DFT results

## Hf6ReGa2 [P-62m]
PET-OMat-S (machine-learned potential) results
remark: without LO-TO splitting
highest Γ-point phonon frequency: 187 cm^-1

## MgTiGeO₅ [Amm2, #38], (010)-plane biaxial strain: +1.2%
PBEsol results
largest Mg–ligand distance in the first coordination shell: 2.284 Å
(010) out-of-plane strain: -1.118 %

## anatase-type ZrO₂, lattice parameters set to SnO₂ values
PBEsol results
wavenumber of the lowest-lying optical phonon at the Brillouin zone centre (negative if imaginary): 124.0 cm^-1

## W₂Se₃Te [P-3m1, #164], P-3m1 configuration, 6% heteroatomic pairs
PBE+D3(BJ) results
relative energy taking the P3m1 atomic ordering with 6% unlike-species pairs as zero: 1.147 meV per atom

## MgNi₂O₃ [P-3m1, #164], (0001)-plane biaxial strain: -1%
PET-OMat-S (machine-learned potential) results
remark: without LO-TO splitting
highest Γ-point phonon frequency: 581 cm^-1

## WO₂ [P2₁/c, #14]
PBEsol results
cell volume per atom: 9.9 Å³ per atom
experimental value: volume = 11.09 Å³/atom (diffraction)

## NbAsP [Cm, #8], -2.25% uniaxial strain parallel to [010]
PBEsol results
cell volume per atom: 16.4 Å³ per atom

## TiW2B6 [R-3m]
PBEsol results
c33: 414.4 GPa
c44: 173.2 GPa
Poisson's ratio (Voigt–Reuss–Hill average): 0.246
longitudinal sound velocity v_l (polycrystalline): 7.291 km s⁻¹
S-wave velocity of the polycrystalline material: 4.233 km s⁻¹
Debye temperature Θ_D from the average sound velocity: 683.5 K

## Sn₂SbTaO₆ [I4/m, #87]
PBE results
hole effective mass (harmonic mean over directions): 0.394 m_e

## Zn₃PBi [Pmm2, #25], (001)-plane biaxial strain: +2.4%
PBE results
cell volume per atom: 23.2 Å³ per atom

## monoclinic InSe, (010)-plane biaxial strain: +2.25%
PET-OMAD-S+D3(BJ) (machine-learned potential) results
cell volume per atom: 24.4 Å³ per atom

## NbAs [P6₃/mmc, #194]
PET-OMAD-S (machine-learned potential) results
formation enthalpy: -0.47 eV atom⁻¹